Computed values

When CoGe (P213) is measured, the band gap is 0 eV (metallic, no gap). We ran AM05 on B20 cobalt monogermanide in P2_13 and found that its calculated VBM–CBM gap is 0.00 eV.